Relaxed structures from a DFT study of interstitial Ni in MgAl2O4 (Fd-3m)

They can include metastable forms and reference structures, such as a clean host or a free molecule. Learned potentials proposed many of the starting structures, and made any amorphous part.

A periodic cell (Al52Mg26NiO104, charge +4), relaxed in r2SCAN:
183
Lattice="12.1271 4.0424 0 4.0424 0 12.1271 0 -12.1271 4.0424" pbc="T T T"
Mg 9.079 1.016 1.011
O 1.904 -2.134 1.912
O 10.007 -2.139 1.921
O 4.138 0.122 1.905
O 12.247 0.099 1.919
Al 2.019 -4.047 2.016
Al 8.091 -1.999 2.029
Al 6.066 0.005 2.008
Al 12.128 1.995 1.998
O 3.926 -4.162 2.122
O 6.183 -1.897 2.118
O 7.978 -0.098 2.135
O 10.219 2.116 2.133
Mg 7.061 -5.053 3.005
Mg 3.017 -1 3.009
Mg 11.124 -1.023 3.028
O 6.157 -8.213 3.906
O 12.012 -5.947 3.948
Al 12.117 -4.07 3.901
O 7.98 -1.896 3.928
O 6.176 -0.09 3.92
O 12.006 2.078 3.926
Al 8.06 -8.107 4.01
Al 2.037 -6.06 4.038
Al 10.067 -6.11 3.978
O 3.922 -5.961 3.954
O 2.126 -4.174 3.953
O 10.24 -4.165 3.96
Al 4.06 -4.013 3.989
Al 6.071 -1.995 4.014
Al 8.083 -0.002 4.043
Al 10.092 1.988 4.038
O 4.132 -10.205 4.149
O 9.973 -8.019 4.105
O 8.152 -6.196 4.109
O 5.971 -3.913 4.114
O 4.157 -2.098 4.111
O 1.836 0.142 4.115
O 1.858 -7.995 4.202
O 12.229 -2.198 4.205
O 10.015 0.085 4.168
O 8.212 1.906 4.158
Mg 1.03 -11.142 5.032
Mg 5.058 -7.105 5.034
Mg 9.084 -3.015 5.035
Mg 5.069 1.015 5.052
Mg 13.132 0.987 5.057
O 9.883 -6.284 5.841
O 5.932 -10.206 5.948
O 8.149 -8.014 5.925
O 4.206 -3.85 5.859
O 5.973 -2.107 5.927
Al 4.045 -10.123 6.045
Al 2.05 -8.113 6.041
Al 10.063 -8.15 6.016
Al 8.02 -6.109 6.009
Al 6.072 -4.009 5.996
Al 4.059 -1.974 6.012
Al 12.105 -2.003 6.043
O 8.214 0.107 5.968
O 10.022 1.899 5.957
O 1.903 -6.19 6.059
O 3.911 -0.095 6.137
Al 10.096 -0.001 6.059
Al 8.093 2.023 6.065
O 2.113 -9.982 6.204
O 3.901 -8.178 6.228
O 12.003 -8.174 6.186
O 6.132 -5.942 6.166
O 7.986 -4.164 6.175
O 2.116 -1.909 6.151
O 10.237 -1.933 6.207
O 12.039 -0.153 6.23
O 12.245 -3.934 6.279
Mg 10.923 -5.262 6.86
Mg 3.169 -4.926 6.884
Mg 7.078 -9.129 7.073
Mg 7.078 -1.006 7.065
O 7.981 -5.929 7.948
O 6.095 -4.156 7.943
O 3.916 -1.913 7.933
O 3.906 -9.955 8
O 10.228 -8.176 7.957
O 1.967 -8.148 8.034
O 12.068 -2.081 8.034
O 10.262 -0.138 7.999
Al 2.055 -10.136 8.099
Al 12.104 -8.235 8.065
Al 4.146 -8.102 8.108
Al 6.052 -6.057 8.064
Al 7.922 -4.051 8.062
O 8.226 -2.204 8.149
Al 10.077 -1.989 8.1
Al 4.044 0.016 8.058
Al 12.121 0.106 8.105
Al 14.166 2.055 8.062
O 5.97 -7.942 8.171
O 3.993 -6.183 8.184
O 12.236 -5.854 8.207
Ni 12.212 -3.957 8.247
O 10.318 -3.936 8.203
O 14.035 -0.056 8.181
O 5.95 0.108 8.174
O 12.271 1.928 8.162
Mg 13.991 -2.179 8.484
Mg 9.086 -7.074 9.093
Mg 5.019 -3.001 9.095
Mg 9.088 1.02 9.089
O 12.201 -7.937 9.924
O 8.22 -3.969 9.915
O 14.055 1.893 9.947
O 4.168 -7.957 9.98
O 14.019 -6.177 9.978
O 5.942 -6.149 9.951
O 9.983 -2.147 9.977
O 4.146 0.101 9.971
O 12.251 0.119 9.975
Al 6.089 -8.082 10.113
Al 14.144 -8.078 10.099
O 12.02 -4.14 10.088
Al 10.079 -4.043 10.149
Al 8.081 -2.017 10.107
Al 6.065 -0.004 10.084
Al 12.126 2.038 10.103
O 6.183 -9.983 10.194
O 7.982 -8.187 10.206
Al 12.121 -6.078 10.152
Al 4.076 -6.04 10.181
O 10.219 -5.941 10.211
O 3.948 -4.134 10.232
O 6.189 -1.928 10.191
O 7.979 -0.125 10.186
Al 14.168 0.035 10.181
O 10.221 2.129 10.185
O 14.296 -1.872 10.285
Mg 3.018 -9.072 11.095
Mg 11.11 -9.074 11.104
Mg 7.07 -5.047 11.104
Mg 11.129 -1.018 11.102
Mg 15.168 3.013 11.093
O 7.979 -9.993 12.004
O 6.18 -8.185 11.999
O 14.243 -8.181 11.989
O 3.955 -5.944 12.043
O 12.034 -5.901 11.995
O 10.255 -4.124 11.995
O 7.982 -1.93 11.998
O 6.182 -0.123 11.995
O 14.272 -0.087 12.048
O 12.012 2.118 11.992
Al 6.063 -10.103 12.109
Al 8.087 -8.081 12.118
Al 10.093 -6.061 12.128
Al 4.057 -4.038 12.144
Al 6.07 -2.027 12.12
Al 14.155 -2.011 12.144
Al 8.088 -0.005 12.111
Al 10.099 2.012 12.103
O 4.145 -10.212 12.207
O 10.003 -7.958 12.221
O 8.193 -6.157 12.223
Al 12.154 -3.999 12.186
O 5.964 -3.933 12.237
O 14.034 -3.925 12.235
O 4.158 -2.13 12.236
O 12.244 -2.122 12.244
O 9.989 0.111 12.22
Mg 5.076 -7.076 13.122
Mg 13.135 -7.064 13.129
Mg 9.101 -3.02 13.147
O 5.942 -10.217 14.024
O 8.186 -7.969 14.027
O 9.988 -6.166 14.017
Al 4.041 -10.129 14.107
Al 10.1 -8.087 14.131
Al 8.081 -6.071 14.14
Al 14.14 -4.04 14.135
O 12.245 -3.926 14.052
O 3.933 -8.202 14.215
O 12.014 -8.198 14.228
O 14.261 -5.95 14.243
O 6.165 -5.971 14.282
Mg 7.065 -9.099 15.136

A periodic cell (Al52Mg26NiO104), relaxed in r2SCAN:
183
Lattice="12.1271 4.0424 0 4.0424 0 12.1271 0 -12.1271 4.0424" pbc="T T T"
Mg 9.082 1.009 1.017
O 1.896 -2.126 1.926
O 9.989 -2.13 1.927
O 4.152 0.095 1.904
O 12.229 0.116 1.928
Al 2.014 -4.04 2.029
Al 8.078 -2.023 2.026
Al 6.06 -0.013 2.015
Al 12.116 2.025 2.03
O 3.925 -4.154 2.128
O 6.169 -1.92 2.132
O 7.967 -0.116 2.135
O 10.202 2.136 2.128
Mg 7.063 -5.057 3.029
Mg 3.034 -1.016 3.03
Mg 11.109 -1.006 3.042
O 6.16 -8.214 3.929
O 3.932 -5.959 3.913
O 11.999 -5.973 3.926
O 2.124 -4.157 3.927
O 10.201 -4.161 3.937
O 7.969 -1.915 3.941
O 6.168 -0.121 3.936
O 12.003 2.138 3.934
Al 8.069 -8.103 4.034
Al 2.022 -6.077 4.024
Al 10.081 -6.079 4.024
Al 4.032 -4.052 4.04
Al 12.125 -4.055 4.026
Al 6.055 -2.033 4.039
Al 8.075 0.001 4.043
Al 10.085 2.047 4.029
O 4.152 -10.235 4.142
O 1.914 -7.991 4.115
O 9.977 -7.991 4.135
O 8.168 -6.192 4.138
O 5.943 -3.941 4.149
O 4.144 -2.141 4.149
O 9.987 0.143 4.13
O 12.227 -2.137 4.15
O 1.914 0.092 4.153
O 8.176 1.916 4.152
Mg 1.004 -11.127 5.042
Mg 5.03 -7.092 5.032
Mg 5.051 1.006 5.049
Mg 13.149 1.027 5.039
Mg 9.089 -3.038 5.072
O 5.951 -10.235 5.947
O 8.169 -8.001 5.937
O 1.947 -6.202 5.892
O 9.951 -6.215 5.913
O 12.259 -3.98 5.896
O 5.937 -2.15 5.944
O 9.989 1.939 5.941
Al 2.03 -8.105 6.034
Al 10.084 -8.1 6.047
O 4.131 -3.945 5.952
O 8.191 0.127 5.962
Al 10.131 0.063 6.013
Al 4.041 -10.126 6.056
Al 8.045 -6.094 6.051
Al 6.039 -4.063 6.058
Al 4.033 -2.032 6.061
Al 12.151 -2.023 6.062
O 10.167 -1.806 6.143
Al 2.027 -0.005 6.061
O 2.132 -10.02 6.161
O 3.936 -8.222 6.159
O 12.003 -8.188 6.172
O 6.134 -5.97 6.153
O 7.955 -4.181 6.179
O 2.135 -1.907 6.175
O 3.939 -0.113 6.171
O 12.023 -0.081 6.162
Mg 11.14 -5.2 6.975
Mg 7.007 -0.988 7.032
Mg 7.052 -9.101 7.072
Mg 2.993 -5.075 7.075
O 12.438 -1.823 7.927
O 3.934 -10.024 7.964
O 2.154 -8.235 7.956
O 10.202 -8.181 7.967
O 7.883 -6.033 7.96
O 6.136 -4.185 7.969
O 3.948 -1.896 7.974
Al 9.803 -1.754 8.044
O 10.231 -0.027 7.98
Al 2.025 -10.131 8.078
Al 4.036 -8.113 8.078
Al 12.123 -8.093 8.09
Al 6.013 -6.096 8.07
Al 8.03 -4.135 8.096
Al 4.042 0.003 8.082
Al 12.205 0.017 8.077
Al 14.168 2.04 8.095
O 5.918 -8.002 8.197
O 4.118 -6.192 8.204
O 12.25 -6.204 8.201
Ni 11.284 -3.223 8.199
O 8.078 -2.167 8.176
O 5.946 0.118 8.196
O 14.106 0.17 8.21
O 12.254 1.918 8.197
O 9.859 -4.372 8.271
Mg 9.095 -7.043 9.091
Mg 5.041 -3.041 9.089
Mg 9.064 1.05 9.123
Mg 13.348 -3.08 9.205
O 4.124 -7.982 10.005
O 12.243 -7.987 10.005
O 5.934 -6.189 9.999
O 14.047 -6.185 9.998
O 8.123 -3.951 10.018
O 9.862 -2.107 10.017
O 4.144 0.109 9.995
O 12.253 0.102 9.99
O 14.039 1.925 10.013
Al 8.073 -10.09 10.102
Al 6.047 -8.091 10.107
Al 4.054 -6.058 10.132
Al 12.13 -6.082 10.126
Al 10.041 -4.093 10.142
Al 8.008 -2.054 10.149
Al 6.046 0 10.108
Al 14.169 0.021 10.123
Al 12.128 2.013 10.107
O 6.161 -9.997 10.219
O 7.964 -8.186 10.212
O 3.95 -4.143 10.242
O 6.134 -1.914 10.23
O 7.948 -0.122 10.204
O 10.216 2.12 10.22
O 10.222 -6.002 10.286
O 12.067 -4.189 10.259
O 14.302 -1.875 10.275
Mg 3.025 -9.112 11.138
Mg 11.118 -9.095 11.125
Mg 7.033 -5.08 11.147
Mg 11.106 -1.039 11.083
Mg 15.163 3.032 11.124
O 7.963 -9.99 12.014
O 6.164 -8.195 12.017
O 14.264 -8.19 12.018
O 3.945 -5.946 12.049
O 10.208 -4.156 12.024
O 7.937 -1.918 12.04
O 6.164 -0.111 12.015
O 14.264 -0.097 12.04
O 12.008 2.115 12.014
Al 6.055 -10.102 12.13
Al 8.079 -8.083 12.124
O 12.023 -5.964 12.052
Al 4.041 -4.039 12.149
Al 12.131 -4.05 12.142
Al 6.038 -2.017 12.148
Al 8.079 -0.013 12.123
Al 10.105 2.002 12.125
O 4.149 -10.219 12.244
O 8.19 -6.18 12.246
Al 10.114 -6.087 12.152
O 14.046 -3.925 12.25
O 12.236 -2.131 12.238
Al 14.156 -2.007 12.159
O 9.993 0.088 12.226
O 9.989 -7.996 12.254
O 5.943 -3.927 12.255
O 4.142 -2.125 12.255
Mg 9.084 -3.032 13.139
Mg 5.049 -7.087 13.151
Mg 13.136 -7.094 13.151
O 5.945 -10.219 14.038
O 8.187 -7.986 14.037
O 9.989 -6.184 14.044
O 12.23 -3.931 14.044
Al 8.078 -6.068 14.147
Al 4.031 -10.113 14.15
Al 10.097 -8.098 14.154
Al 14.139 -4.044 14.157
O 3.92 -8.203 14.259
O 12.006 -8.208 14.258
O 6.166 -5.953 14.251
O 14.247 -5.957 14.254
Mg 7.077 -9.112 15.152

A periodic cell (Al52Mg26NiO104, charge +1, atomic moments summing to 1 μB), relaxed in r2SCAN with forces of up to 0.12 eV/Å left:
183
Lattice="12.1271 4.0424 0 4.0424 0 12.1271 0 -12.1271 4.0424" pbc="T T T"
Mg 9.092 1.016 1.024
O 1.914 -2.128 1.918
O 10.002 -2.134 1.918
O 4.153 0.115 1.903
O 12.246 0.116 1.931
Al 2.024 -4.035 2.031
Al 8.091 -2.017 2.017
Al 6.071 0.003 2.007
Al 12.126 2.026 2.026
O 3.932 -4.156 2.13
O 6.183 -1.898 2.118
O 7.977 -0.103 2.128
O 10.213 2.132 2.133
Mg 7.078 -5.072 3.015
Mg 3.03 -0.997 3.019
Mg 11.111 -1.002 3.029
O 6.176 -8.217 3.927
O 12.021 -5.957 3.934
O 10.217 -4.153 3.936
O 7.986 -1.894 3.922
O 6.178 -0.09 3.918
O 12.008 2.132 3.933
Al 8.085 -8.099 4.036
Al 10.103 -6.071 4.038
Al 2.034 -6.048 4.042
O 3.935 -5.94 3.959
O 2.151 -4.146 3.959
Al 4.08 -4.009 3.994
Al 12.122 -4.048 4.032
Al 6.086 -1.997 4.017
Al 8.083 0.011 4.035
Al 10.097 2.024 4.043
O 4.149 -10.218 4.147
O 9.993 -7.986 4.146
O 8.187 -6.187 4.146
O 5.992 -3.91 4.115
O 4.179 -2.096 4.115
O 1.923 -7.952 4.162
O 12.257 -2.112 4.155
O 1.904 0.096 4.157
O 9.993 0.116 4.153
O 8.188 1.921 4.153
Mg 1.004 -11.13 5.05
Mg 5.061 -7.098 5.038
Mg 9.086 -3.031 5.036
Mg 5.048 1.01 5.042
Mg 13.125 1.024 5.041
O 5.948 -10.213 5.949
O 8.183 -7.982 5.948
O 9.985 -6.188 5.943
O 12.23 -3.929 5.925
O 4.245 -3.844 5.864
O 5.992 -2.098 5.926
Al 2.014 -8.113 6.033
Al 6.112 -4.01 6.023
Al 4.081 -1.976 6.027
Al 12.089 -2.009 6.015
O 8.19 0.119 5.953
O 9.985 1.914 5.961
Al 4.039 -10.117 6.055
Al 10.1 -8.095 6.06
O 1.917 -6.16 6.05
Al 8.081 -6.076 6.051
Al 10.088 0.009 6.056
Al 14.144 4.03 6.063
O 2.118 -10.001 6.179
O 3.921 -8.199 6.177
O 12.013 -8.197 6.175
O 6.151 -5.941 6.163
O 7.985 -4.158 6.172
O 2.153 -1.94 6.17
O 10.198 -1.912 6.173
O 3.93 -0.104 6.168
O 12.002 -0.099 6.165
Mg 3.181 -4.903 6.868
Mg 11.102 -5.084 7.046
Mg 7.066 -9.096 7.072
Mg 7.079 -0.994 7.077
O 12.04 -1.902 7.909
O 3.907 -9.988 7.982
O 2.095 -8.168 7.954
O 10.203 -8.2 7.973
O 7.961 -5.957 7.965
O 6.151 -4.153 7.953
O 3.942 -1.928 7.954
O 10.212 -0.125 7.983
Al 1.994 -10.129 8.097
Al 4.051 -8.111 8.081
Al 12.112 -8.101 8.087
Al 6.061 -6.049 8.064
Al 8.071 -4.053 8.087
Al 10.069 -2.029 8.085
Al 4.04 0.007 8.081
Al 12.099 0.02 8.074
Al 14.173 2.018 8.07
O 5.925 -7.944 8.171
O 12.212 -6.211 8.206
O 4.007 -6.15 8.18
O 9.989 -3.952 8.212
O 8.18 -2.142 8.196
O 14.066 -0.03 8.181
O 5.943 0.112 8.191
O 12.272 1.884 8.177
Mg 14.012 -2.155 8.417
Ni 12.408 -3.657 8.719
Mg 9.075 -7.091 9.088
Mg 5.064 -3.022 9.101
Mg 9.078 1.013 9.091
O 4.146 -7.957 9.983
O 12.232 -8.012 10.009
O 5.935 -6.156 9.964
O 14.013 -6.192 10.002
O 8.163 -3.947 9.999
O 9.987 -2.159 9.997
O 4.144 0.104 9.989
O 12.256 0.102 9.982
O 14.062 1.89 9.969
Al 8.071 -10.102 10.104
Al 6.052 -8.087 10.104
Al 8.074 -2.023 10.113
Al 6.058 0.001 10.105
Al 12.128 2.01 10.105
O 6.155 -9.989 10.202
O 7.948 -8.192 10.212
Al 12.089 -6.134 10.164
Al 4.075 -6.044 10.175
O 3.959 -4.131 10.245
Al 10.042 -4.092 10.17
O 6.171 -1.908 10.219
O 7.97 -0.114 10.209
Al 14.17 0.029 10.176
O 10.221 2.112 10.203
O 10.164 -6.009 10.253
O 14.308 -1.866 10.266
O 11.927 -4.284 10.358
Mg 2.999 -9.078 11.096
Mg 11.105 -9.11 11.135
Mg 7.061 -5.067 11.135
Mg 11.136 -1.041 11.101
Mg 15.165 3.026 11.118
O 7.951 -10.001 12.012
O 6.154 -8.19 12.01
O 14.263 -8.213 12.013
O 3.953 -5.948 12.049
O 7.974 -1.911 12.017
O 6.175 -0.109 12.015
O 14.269 -0.098 12.049
O 12.025 2.116 12.007
Al 6.041 -10.103 12.12
Al 8.065 -8.096 12.135
O 11.984 -6.016 12.079
O 10.171 -4.187 12.067
Al 6.065 -2.018 12.132
Al 14.14 -2.037 12.137
Al 8.089 -0.002 12.119
Al 10.11 2.006 12.118
O 4.133 -10.209 12.228
Al 10.083 -6.096 12.159
Al 12.116 -4.071 12.174
Al 4.053 -4.035 12.159
O 4.155 -2.128 12.248
O 12.236 -2.145 12.248
O 10.002 0.104 12.221
O 9.971 -8.007 12.253
O 8.169 -6.195 12.255
O 5.959 -3.931 12.251
O 14.036 -3.943 12.257
Mg 5.06 -7.079 13.161
Mg 13.154 -7.099 13.156
Mg 9.088 -3.018 13.151
O 5.941 -10.217 14.033
Al 4.035 -10.109 14.144
O 8.176 -7.99 14.051
O 9.974 -6.202 14.063
O 12.24 -3.937 14.055
Al 10.095 -8.106 14.152
Al 8.077 -6.079 14.158
Al 14.149 -4.045 14.154
O 3.937 -8.195 14.27
O 12.02 -8.221 14.253
O 14.259 -5.959 14.265
O 6.175 -5.949 14.278
Mg 7.059 -9.108 15.161

A periodic cell (Al52Mg26NiO104, charge +3, atomic moments summing to 1 μB), relaxed in r2SCAN:
183
Lattice="12.1271 4.0424 0 4.0424 0 12.1271 0 -12.1271 4.0424" pbc="T T T"
Mg 9.085 1.02 1.013
O 1.914 -2.132 1.918
O 10.012 -2.138 1.924
O 4.147 0.117 1.906
O 12.252 0.108 1.935
Al 2.024 -4.042 2.029
Al 8.095 -2.003 2.024
Al 6.071 0.005 2.011
Al 12.132 2.02 2.016
O 3.933 -4.161 2.128
O 6.187 -1.901 2.118
O 7.981 -0.099 2.129
O 10.218 2.123 2.13
Mg 7.07 -5.052 3.002
Mg 3.031 -1.006 3.017
Mg 11.126 -1.016 3.042
O 6.16 -8.207 3.912
Al 12.116 -4.059 3.925
O 7.99 -1.898 3.927
O 6.183 -0.092 3.921
O 12.01 2.13 3.927
Al 8.066 -8.105 4.012
Al 10.072 -6.103 3.987
O 3.926 -5.958 3.961
O 12.014 -5.94 3.95
O 2.135 -4.164 3.963
O 10.239 -4.162 3.954
Al 4.071 -4.014 3.999
Al 6.081 -1.998 4.019
Al 8.091 0.007 4.037
Al 10.103 2.018 4.04
O 9.976 -8.01 4.108
O 8.158 -6.192 4.112
Al 2.035 -6.054 4.055
O 5.984 -3.915 4.117
O 4.171 -2.103 4.118
O 1.882 0.107 4.139
O 4.137 -10.206 4.152
O 1.859 -7.988 4.216
O 12.231 -2.188 4.216
O 10.013 0.106 4.164
O 8.207 1.916 4.156
Mg 1.029 -11.133 5.038
Mg 5.056 -7.103 5.046
Mg 9.097 -3.017 5.046
Mg 13.127 1.02 5.047
Mg 5.067 1.01 5.052
O 5.938 -10.206 5.95
O 8.152 -8.005 5.926
O 9.896 -6.264 5.851
O 4.225 -3.857 5.87
O 5.99 -2.107 5.932
Al 10.069 -8.14 6.021
Al 8.028 -6.102 6.015
Al 6.091 -4.01 6.007
Al 4.076 -1.978 6.023
O 8.208 0.114 5.958
O 10.006 1.916 5.954
Al 4.047 -10.122 6.055
Al 2.042 -8.114 6.063
O 1.909 -6.18 6.069
Al 12.103 -1.978 6.063
Al 2.021 -0.016 6.063
Al 10.099 0.017 6.061
O 2.119 -9.988 6.206
O 3.902 -8.182 6.225
O 12.003 -8.17 6.171
O 6.138 -5.941 6.169
O 7.996 -4.164 6.179
O 2.143 -1.93 6.165
O 10.23 -1.916 6.203
O 3.928 -0.102 6.155
O 12.027 -0.115 6.199
O 12.247 -3.923 6.296
Mg 10.961 -5.292 6.92
Mg 3.17 -4.918 6.901
Mg 7.073 -9.116 7.075
Mg 7.09 -1.004 7.073
O 6.119 -4.155 7.948
O 3.935 -1.924 7.946
O 3.912 -9.969 7.997
O 2.009 -8.165 8.043
O 10.212 -8.168 7.952
O 7.989 -5.936 7.951
O 12.058 -1.935 8.015
O 10.231 -0.111 7.988
Al 2.044 -10.161 8.105
Al 4.11 -8.105 8.115
Al 12.109 -8.127 8.07
Al 6.057 -6.055 8.069
Al 7.97 -4.052 8.069
Al 10.092 -1.979 8.102
Al 4.046 0.005 8.071
Al 12.114 0.053 8.105
Al 14.172 2.029 8.072
O 5.956 -7.942 8.176
O 4.002 -6.173 8.195
O 12.228 -6.083 8.194
O 10.278 -3.935 8.209
O 8.227 -2.192 8.164
O 14.058 -0.033 8.193
O 5.956 0.108 8.185
O 12.274 1.904 8.172
Ni 12.225 -3.94 8.277
Mg 13.969 -2.182 8.478
Mg 9.084 -7.078 9.099
Mg 5.04 -3.012 9.104
Mg 9.085 1.025 9.092
O 8.223 -3.963 9.931
O 4.165 -7.957 9.991
O 12.223 -7.978 9.97
O 14.027 -6.193 9.987
O 5.946 -6.148 9.96
O 9.994 -2.145 9.985
O 4.155 0.104 9.984
O 12.256 0.119 9.992
O 14.062 1.898 9.963
Al 8.087 -10.101 10.106
Al 6.077 -8.08 10.113
Al 12.124 -6.114 10.141
O 12.023 -4.177 10.111
Al 10.089 -4.05 10.143
Al 8.091 -2.018 10.109
Al 6.07 -0.004 10.094
Al 12.13 2.027 10.101
O 6.175 -9.982 10.2
O 7.97 -8.186 10.21
Al 4.079 -6.04 10.183
O 10.217 -5.956 10.218
O 3.955 -4.134 10.243
O 6.195 -1.925 10.203
O 7.982 -0.12 10.195
Al 14.17 0.039 10.184
O 10.219 2.129 10.194
O 14.301 -1.868 10.284
Mg 3.016 -9.08 11.092
Mg 11.116 -9.096 11.12
Mg 7.077 -5.044 11.107
Mg 11.135 -1.019 11.105
Mg 15.172 3.015 11.104
O 7.972 -9.989 12.009
O 6.175 -8.186 12.005
O 14.257 -8.197 12.002
O 12.032 -5.919 12.002
O 10.254 -4.135 11.999
O 7.987 -1.927 12.006
O 6.186 -0.118 12.004
O 12.013 2.121 11.996
Al 6.062 -10.103 12.115
Al 8.084 -8.081 12.123
Al 10.098 -6.066 12.13
O 3.957 -5.938 12.051
Al 6.076 -2.026 12.129
Al 14.158 -2.012 12.146
O 14.276 -0.09 12.055
Al 8.092 -0.004 12.116
Al 10.102 2.015 12.109
O 4.147 -10.214 12.217
O 9.996 -7.968 12.228
O 8.19 -6.162 12.231
Al 4.059 -4.029 12.157
Al 12.16 -4.013 12.159
O 5.968 -3.936 12.247
O 14.044 -3.926 12.235
O 4.166 -2.125 12.245
O 12.25 -2.128 12.24
O 9.995 0.111 12.224
Mg 5.075 -7.071 13.131
Mg 13.142 -7.074 13.127
Mg 9.108 -3.027 13.143
O 5.946 -10.213 14.033
O 8.182 -7.971 14.036
O 9.989 -6.172 14.026
O 12.251 -3.927 14.045
Al 4.043 -10.125 14.119
Al 10.1 -8.09 14.135
Al 8.082 -6.07 14.148
Al 14.146 -4.04 14.134
O 3.939 -8.199 14.226
O 12.013 -8.201 14.23
O 14.263 -5.95 14.246
O 6.166 -5.967 14.292
Mg 7.061 -9.092 15.156

A periodic cell (Al52Mg26NiO104, charge -2), relaxed in r2SCAN:
183
Lattice="12.1271 4.0424 0 4.0424 0 12.1271 0 -12.1271 4.0424" pbc="T T T"
Mg 9.083 1.005 1.013
O 1.841 -2.108 1.946
O 9.998 -2.124 1.934
O 4.168 0.105 1.898
O 12.204 0.125 1.933
Al 2.019 -4.013 2.007
Al 8.086 -2.035 2.01
Al 6.078 -0.029 1.982
Al 12.081 2.037 2.039
O 3.949 -4.121 2.065
O 6.175 -1.929 2.112
O 7.976 -0.124 2.129
O 10.178 2.165 2.125
Mg 7.059 -5.056 3.014
Mg 3.046 -1.018 2.993
Mg 11.108 -1.004 3.051
O 3.96 -5.946 3.838
O 6.16 -8.236 3.939
Al 2.06 -6.094 3.945
O 12.005 -5.953 3.928
O 2.144 -4.147 3.88
O 10.219 -4.138 3.941
O 7.972 -1.92 3.934
O 6.173 -0.126 3.917
O 11.978 2.163 3.926
Al 8.075 -8.09 4.044
Al 4.041 -4.038 3.999
Al 12.141 -4.047 4.037
Al 6.058 -2.031 4.018
Al 8.073 -0.001 4.031
Al 10.067 2.073 4.018
O 4.17 -10.25 4.13
O 1.919 -8.027 4.066
Al 10.098 -6.039 4.073
O 5.943 -3.932 4.134
O 4.152 -2.13 4.133
O 12.278 -2.129 4.102
O 1.913 0.083 4.114
O 9.971 0.158 4.105
O 8.158 1.919 4.139
O 9.987 -7.944 4.162
O 8.176 -6.165 4.151
Mg 5.006 -7.085 4.998
Mg 5.062 1.006 5.029
Mg 13.184 1.074 4.978
Mg 0.974 -11.09 5.068
Mg 9.084 -3.046 5.063
O 2.075 -6.238 5.75
O 5.975 -10.248 5.937
O 8.178 -7.973 5.932
O 4.1 -3.943 5.932
O 12.28 -3.918 5.907
O 5.948 -2.147 5.938
O 8.2 0.109 5.95
O 9.973 1.959 5.917
Al 4.058 -10.131 6.045
Al 2.054 -8.108 5.998
O 9.985 -6.125 5.973
Al 6.007 -4.064 6.044
Al 12.261 -1.981 6.009
Al 2.047 -0.008 6.03
Al 10.158 0.078 5.98
O 2.149 -10.019 6.141
O 3.961 -8.245 6.131
Al 10.093 -8.031 6.071
Al 8.04 -6.07 6.059
O 6.094 -5.952 6.102
Al 4.044 -2.032 6.053
O 10.262 -1.837 6.074
O 3.961 -0.112 6.149
O 12.022 -0.001 6.052
O 11.989 -8.179 6.169
O 7.939 -4.163 6.197
O 2.155 -1.892 6.161
Mg 7.054 -9.078 7.056
Mg 2.858 -5.082 7.082
Mg 7.058 -1.03 7.069
Mg 11.118 -4.88 7.222
O 12.809 -1.626 7.677
O 3.939 -10.036 7.944
O 2.17 -8.24 7.916
O 7.754 -6.1 7.915
O 6.084 -4.181 7.945
Al 9.983 -1.862 7.9
O 10.267 -0.034 7.892
O 10.188 -8.158 7.969
Al 5.943 -6.106 8.03
O 3.984 -1.858 7.963
Al 12.261 0.043 8.033
Al 2.02 -10.126 8.058
Al 4.016 -8.127 8.065
Al 12.115 -8.062 8.078
Al 7.962 -4.166 8.134
Al 4.066 0.022 8.057
Al 14.2 2.09 8.108
O 5.879 -8.02 8.174
O 4.074 -6.196 8.177
O 12.252 -6.19 8.194
O 8.17 -2.19 8.237
O 5.967 0.123 8.181
O 12.282 1.948 8.185
O 14.208 0.29 8.253
O 9.645 -4.676 8.472
Mg 9.111 -6.916 9.033
Mg 13.281 -2.964 9.005
Mg 5.018 -3.043 9.093
Mg 9.098 0.996 9.083
Ni 11.103 -3.146 9.191
O 4.115 -8 9.99
O 12.267 -7.994 9.985
O 5.883 -6.212 9.975
O 14.095 -6.232 9.965
O 4.141 0.131 9.977
O 12.282 0.14 9.97
O 14.05 1.983 10.042
Al 8.078 -10.082 10.084
Al 6.042 -8.095 10.08
Al 4.015 -6.076 10.114
Al 12.169 -6.078 10.13
O 7.88 -4.021 10.076
Al 6.045 0.009 10.103
Al 14.178 0.042 10.12
Al 12.146 2.015 10.107
O 6.17 -9.996 10.203
O 7.97 -8.167 10.185
Al 7.975 -2.087 10.209
O 6.097 -1.887 10.229
O 14.295 -1.882 10.249
O 7.963 -0.143 10.21
O 10.223 2.093 10.216
Al 9.693 -4.297 10.341
O 12.296 -4.256 10.309
O 3.952 -4.144 10.261
O 10.254 -6.109 10.389
O 9.664 -2.418 10.705
Mg 11.132 -1.171 10.945
Mg 2.984 -9.103 11.108
Mg 11.131 -9.097 11.094
Mg 15.167 3.083 11.143
Mg 6.893 -5.171 11.23
O 7.972 -10 11.999
O 6.169 -8.191 11.999
O 14.294 -8.172 12.004
O 3.944 -5.954 12.043
O 6.112 -0.052 11.998
O 14.256 -0.106 12.037
O 12.021 2.124 12.02
Al 6.06 -10.098 12.112
Al 8.092 -8.095 12.106
O 12.101 -6.033 12.078
Al 12.164 -4.09 12.133
Al 14.142 -2.029 12.139
O 7.78 -1.865 12.145
Al 8.072 -0.018 12.123
Al 10.126 1.965 12.118
O 4.154 -10.201 12.223
O 8.204 -6.208 12.234
Al 10.21 -6.191 12.22
O 10.248 -4.348 12.15
Al 4.014 -4.042 12.158
Al 5.971 -1.976 12.164
O 10.018 0.062 12.199
O 10.004 -8.058 12.284
O 5.892 -3.907 12.267
O 14.09 -3.932 12.296
O 12.25 -2.158 12.254
O 4.101 -2.111 12.264
Mg 9.138 -2.977 12.975
Mg 5.035 -7.107 13.143
Mg 13.188 -7.125 13.192
O 5.949 -10.215 14.012
O 8.182 -8.002 14.026
Al 4.034 -10.101 14.148
O 10.009 -6.251 14.079
Al 8.105 -6.053 14.104
O 12.256 -3.944 14.058
Al 10.087 -8.143 14.178
O 6.182 -5.944 14.19
Al 14.153 -4.039 14.167
O 3.931 -8.204 14.267
O 12.01 -8.212 14.276
O 14.261 -5.953 14.282
Mg 7.093 -9.145 15.133
